{"formula": "Ag3O", "sg": "P-31m", "xc": "MS-B86bl", "density of states within about 0.4 eV of the Fermi level [states/eV per atom]": 0.205}
{"formula": "trigonal B2NP", "sg": "P3m1", "case": "+3% biaxial strain in the (10-10) plane, other dimensions held", "xc": "GFN1-xTB (tight binding)", "remark": "without LO-TO splitting", "highest zone-center phonon frequency [cm⁻¹]": 883}
{"formula": "tetragonal CaIr2Ge2", "sg": "I4/mmm", "xc": "DFT (LDA)", "formation energy [eV per atom]": -0.67}
{"formula": "trigonal Hf2Mo3VC6", "sg": "P3m1", "xc": "DFT-r2SCAN", "density of states within about 0.4 eV of the Fermi level [states/eV per atom]": 0.428}
{"formula": "wurtzite-kesterite Cu2ZnSiS4", "case": "+0.75% biaxial strain in the (001) plane", "xc": "PET-MAD-S 1.6+D3(BJ) (machine-learned potential)", "energy relative to the unstrained cell [meV/atom]": 0.947, "mean in-plane stress, positive in tension [GPa]": 1.120}
{"formula": "rhombohedral BaTiO3", "case": "-0.8% uniaxial strain along [1-100]", "xc": "rigid-ion Morse (force field)", "volume [Å³ per atom]": 12.8, "observed": "unstrained BaTiO3 (R3m): volume 12.84 Å³/atom (diffraction)"}
{"formula": "SrZnOTe", "sg": "P63mc", "case": "-0.75% biaxial strain in the (10-10) plane", "xc": "DFT-PBEsol", "volume [Å³ per atom]": 22.6}
{"formula": "tetragonal YBiO2I2", "sg": "P4mm", "case": "+3% biaxial strain in the (001) plane, other dimensions held", "xc": "MACE-MPA-0+D3(BJ) (machine-learned potential)", "lowest optical phonon at the zone centre (negative if imaginary) [cm⁻¹]": 25.24}
{"formula": "WNi2Al", "sg": "P63/mmc", "xc": "SevenNet-0 (machine-learned potential)", "remark": "without LO-TO splitting", "highest zone-center phonon frequency [cm⁻¹]": 384}
{"formula": "CrIr3", "sg": "Pm-3m", "case": "+3% uniaxial strain along [111], other dimensions held", "xc": "optB86b-vdW", "calculated band gap [eV]": 0.00}
{"formula": "MgCdZnO3", "sg": "P-3m1", "xc": "HSEsol", "calculated band gap [eV]": 2.59}
{"formula": "orthorhombic BaCoO2", "sg": "Cmcm", "xc": "DFT-r2SCAN", "volume [Å³ per atom]": 16.2, "observed": "BaCoO2 (P3121): volume 16.62 Å³/atom (diffraction)"}
{"formula": "orthorhombic HfPdGeSi", "sg": "Pmn21", "xc": "DFT-r2SCAN", "density of states within about 0.2 eV of the Fermi level [states/eV per atom]": 0.356, "shear modulus (Hill average) [GPa]": 45.73, "Young's modulus (Hill average) [GPa]": 122.8, "Poisson's ratio (Hill average)": 0.343, "longitudinal speed of sound in a polycrystal [km/s]": 4.556, "transverse speed of sound in a polycrystal [km/s]": 2.226}
{"formula": "monoclinic Cs2CaCd2Se4", "sg": "C2/m", "case": "-3% biaxial strain in the (010) plane", "xc": "DFT-r2SCAN", "energy relative to the unstrained cell [meV/atom]": 8.907, "mean in-plane stress, positive in tension [GPa]": -1.509}
{"formula": "orthorhombic TiTa3Si2", "sg": "Fmm2", "xc": "DFT-r2SCAN", "density [g/cm³]": 11.31, "mean distance to the nearest neighbour [Å]": 2.586, "lattice constant a [Å]": 5.016, "lattice constant b [Å]": 8.726, "lattice constant c [Å]": 8.683, "mean distance from the Ti site to its 15 nearest neighbours [Å]": 3.003}
{"formula": "tetragonal Ga5P2As3", "sg": "I-4m2", "xc": "DFT-r2SCAN", "remark": "without LO-TO splitting", "highest zone-center phonon frequency [cm⁻¹]": 364}